DFT results

Formula & Space group & Case & Theory & Result & lab value \\
\hline
MgGa$_2$SnN$_4$ & No. 121 & - & DFT-LDA & computed minimum direct energy gap 1.405 eV & - \\
CsRbK$_2$ZnSb$_2$ & No. 160 & in the CsRbK$_2$ZnAs$_2$ lattice & PBEsol+U & computed minimum direct energy gap 1.228 eV & - \\
GaAlBAs3 & P3m1 & at 2.5 GPa & r2SCAN+D3(BJ) & computed minimum direct energy gap 0.647 eV & - \\
SrThBr$_6$ & No. 148 & - & B1WC & computed minimum direct energy gap 5.489 eV & - \\
ScAlN2 & R-3m & at 5 GPa & HSE06 hybrid DFT & computed minimum direct energy gap 3.830 eV & - \\
ordered SrSe$_{0.8}$Te$_{0.2}$ & No. 87 & - & r2SCAN0 & computed minimum direct energy gap 4.209 eV & - \\
ZnTeO4 & P2/c & on the lattice of ZnWO4 & HSE06 hybrid DFT & computed minimum direct energy gap 3.129 eV & - \\
Ga2Al5P4As3 & R3m & - & HISS & computed minimum direct energy gap 2.606 eV & - \\
MgCd2Zn2S5 & Imm2 & - & HSEsol & computed minimum direct energy gap 2.715 eV; directionally averaged hole effective mass (harmonic mean) 0.533 mₑ; Hill shear modulus 24.13 GPa; VRH-averaged elastic modulus E 64.95 GPa; ν (Hill average) 0.346; v$_L$ (polycrystal) 5.003 km s⁻¹ & - \\
Al$_4$SiGe$_3$P$_4$ & No. 8 & -1% (001) biaxial strain & HSE06 hybrid DFT & computed minimum direct energy gap 1.484 eV & - \\
Be$_4$Si$_3$CN$_8$ & No. 5 & [001] axis strained by -3.6%, remaining dimensions unchanged & B3LYP & computed minimum direct energy gap 5.638 eV & - \\
Be$_3$Zn$_2$S$_5$ & No. 160 & - & r2SCAN meta-GGA & computed minimum direct energy gap 3.746 eV & - \\
K$_2$PdS$_2$ & No. 71 & - & B3PW91 & computed minimum direct energy gap 3.140 eV & - \\
Sr$_4$HfPbO$_8$ & No. 10 & +2.25% shear deformation between [001] and [010] & r2SCAN meta-GGA & computed minimum direct energy gap 2.429 eV & - \\
ordered PbSe$_{0.5}$Te$_{0.5}$ & No. 164 & - & GW (G0W0@r2SCAN) & computed minimum direct energy gap 1.373 eV & PbSe0.5Te0.5 (alloy, Fm-3m): band gap 0.3 eV (300 K, optical gap) \\
BN (boron nitride) & No. 187 & - & DFT-LDA & computed minimum direct energy gap 4.283 eV & BN (hexagonal (layered), P63/mmc): smallest direct gap 6.42 eV (film, 300 K, photocurrent excitation spectroscopy) \\
BaSr$_2$Al$_4$O$_9$ & No. 166 & - & HSE06 hybrid DFT & computed minimum direct energy gap 5.231 eV & - \\
Cu$_2$Al$_2$SeS$_3$ & No. 5 & - & HISS & computed minimum direct energy gap 3.483 eV; directionally averaged hole effective mass (harmonic mean) 0.682 mₑ; Hill shear modulus 36.53 GPa; VRH-averaged elastic modulus E 95.16 GPa; ν (Hill average) 0.302; v$_L$ (polycrystal) 5.799 km s⁻¹ & - \\
ordered Mg$_{0.4}$Cd$_{0.6}$Se & No. 119 & +0.5% (001) biaxial strain & HSE06 hybrid DFT & computed minimum direct energy gap 2.236 eV & - \\
AgCu$_2$VSe$_4$ & No. 111 & - & DFT (PBEsol) & computed minimum direct energy gap 1.095 eV & - \\
InGaAl2N4 & R3m & (0001) plane strained biaxially by -3.6% & DFT-LDA & computed minimum direct energy gap 0.891 eV & - \\
YSc$_2$InN$_4$ & No. 47 & - & HSE06 hybrid DFT & computed minimum direct energy gap 1.815 eV & - \\
KTlO2 & P-3m1 & on the lattice of KInO2 & DD-r2SCANH & computed minimum direct energy gap 3.197 eV & - \\
KTl2AlF6 & Fm-3m & - & DD-RSH-CAM+SOC & computed minimum direct energy gap 7.760 eV & - \\